antiperovskite rubidium auride oxide (Pm3̄m)
functional: PBEsol
mass density: 4.760 g/cm³
mean nearest-neighbour distance: 2.962 angstrom
unit-cell parameter a: 5.471 angstrom
mean Rb-site bond distance (CN = 2): 2.735 angstrom
experimental value: a = 5.501 Å (X-ray diffraction)

rocksalt vanadium carbide, at 3 GPa
functional: LDA (VWN)
N(E) within ~0.2 eV of E_F: 0.546 states/eV per atom
average v_F: 4.785 10⁵ m/s

CdZn2S3 (Imm2), +0.5% biaxial strain in the (100) plane
functional: PBE
longest S–neighbour distance in the first coordination sphere: 2.569 angstrom
ε_⊥ (normal to the (100) plane): -0.390 %

K₂PtF₄ (I4/mmm)
functional: MACE-MPA-0 (machine-learned potential)
remark: without LO-TO splitting
highest phonon wavenumber at q = 0 (without LO–TO splitting): 386 cm-1